DFT results

When a Na4SnS4(001) slab (P-42_1c, No. 114) (3.5 Å thick) is calculated with HSE06@PBE, the calculated minimum direct band gap is 3.148 eV.

We ran vdW-DF-cx on alpha-MoTe2 and found that its calculated minimum direct band gap is 0.997 eV. In experiments on MoTe2 (P63/mmc), the smallest direct gap is 1.03 eV (room-temperature photoluminescence).

When a La_i^0 center in LaIrSi3 (I4mm, No. 107) (25-atom supercell) is calculated with PBEsol, the mean density of states in a window of roughly ±0.4 eV centred on E_F is 0.362 states/eV per atom.

We ran PBE on Si (P-3m1, No. 164) and found that its length of lattice vector a is 3.850 Å and its lattice constant c is 6.361 Å.

We ran PBE+rVV10L+U on a Fe_Mn center in MnS (R-3m, No. 166) (substitution level 1/14) and found that its net magnetic moment of the simulation cell (spin only) is 1 μ_B and its largest local magnetic moment (spin contribution) is 4.522 μ_B.

We ran PBEsol0 on a neutral Mo-on-S antisite (next to 2 Mo and 1 W) in a sheet of W2MoS6 (27-atom cell) and found that its calculated energy gap between occupied and unoccupied states is 2.179 eV, its net magnetic moment of the simulation cell (spin only) is 2 μ_B and its largest local magnetic moment (spin contribution) is 1.665 μ_B.

When In2GaAlS6 (R3, No. 146) is calculated with PBE, the volume per atom is 20 Å3/atom.

We ran PBEsol on Mg2Zn3S3Se2 (R3m) and found that its lowest ω_opt(Γ) (< 0 if imaginary) is 34.25 1/cm.

When an ordered In0.5Al0.5N(11-20) slab (P3m1, No. 156) (5.0 Å thick) is calculated with PBEsol, the calculated minimum direct band gap is 0.754 eV. In the lab, In0.5Al0.5N (alloy, wurtzite, P63mc) shows an optical gap of 2.56 eV (film, sputtered on sapphire, degenerate n-type 10^20-10^21 cm-3, Burstein-Moss shifted).

When LuOs3B2 (P6/mmm, No. 191) is calculated with PBEsol, the mean density of states in a window of roughly ±0.4 eV centred on E_F is 0.562 states/eV per atom.

We ran revPBE on a 2D sheet of Ga3Te2S and found that its IP is 5.1 eV.

We ran PBEsol on Nb2O5 (Pmmn, No. 59) and found that its enthalpy of formation is -2.7 eV per atom. Measurements on Nb2O5 (phase not stated) find a formation enthalpy of -454 kcal/mol (298 K).

We ran PBE on GeZrO4 (P4/nbm, No. 125) and found that its crystal density is 5.954 g/cm3, its mean NN distance is 1.877 Å, its length of lattice vector a is 5.176 Å, its lattice constant c is 4.745 Å and its mean interatomic distance between germanium and its 4 nearest neighbouring atoms is 1.807 Å.

We ran PBE on an anti-CdCl2-type Cs2O(11-20) slab (R-3m, No. 166) (6.2 Å thick) and found that its IP is 2.4 eV.

We ran PBE on a FeMoGe2(001) slab (P2_1, No. 4) (9.8 Å thick) and found that its work function φ is 4.4 eV.

We ran PET-MAD-S 1.6 (machine-learned potential) on TiNbSi4 (P2_1/m, No. 11) and found that its enthalpy of formation is -0.5 eV per atom.

When Hf3ScN4 (Pm-3m, No. 221) is calculated with WC (remark: doubtful), the mean density of states in a window of roughly ±0.4 eV centred on E_F is 0.267 states/eV per atom.

When BaSrZrTiO6 (Pmmm) is calculated with LDA, the crystal density is 5.901 g/cm3, the mean NN distance is 2.140 Å, the length of lattice vector a is 4.036 Å, the unit-cell edge length b is 5.660 Å, the lattice constant c is 5.667 Å and the mean interatomic distance between barium and its 12 nearest neighbouring atoms is 2.853 Å.

We ran r2SCAN on perovskite MgGeO3 (Pnma, No. 62) and found that its length of lattice vector a is 5.131 Å, its unit-cell edge length b is 7.232 Å, its lattice constant c is 4.942 Å, its crystal density is 5.249 g/cm3, its mean NN distance is 1.920 Å and its minimum atomic pair distance r_min is 1.882 Å. Experiment gives MgGeO3 (ilmenite, R-3) a density of 4.97 g/cm³.

When a 2D sheet of VMn3O8 (R-3m, No. 166) (layer count 1) is calculated with PBE+D3(BJ), the mean density of states in a window of roughly ±0.2 eV centred on E_F is 0.289 states/eV per atom, the spin polarization near the Fermi level is 64.82 % and the largest local magnetic moment (spin contribution) is 2.886 μ_B.

We ran PBEsol on SnHfGeSiO8 (Imm2, No. 44) and found that its length of lattice vector a is 6.412 Å, its unit-cell edge length b is 6.517 Å, its lattice constant c is 5.997 Å, its crystal density is 6.971 g/cm3, its mean NN distance is 1.865 Å and its mean interatomic distance between germanium and its 6 nearest neighbouring atoms is 1.929 Å.

When a (111)-cut slab of Au (thickness ≈ 12 Å) is calculated with vdW-DF-cx, the mean density of states in a window of roughly ±0.2 eV centred on E_F is 0.301 states/eV per atom.

We ran SevenNet-l3i5 (machine-learned potential) on the (010) surface of YIn2GaN4 (Cm) (5.4 Å film) and found that its surface energy per unit area is 1.1 J/m2.

We ran PBEsol on LiSbSe2 (Cm, No. 8) (remark: doubtful: it includes the strain energy of another functional's geometry) and found that its enthalpy of formation is -0.6 eV per atom.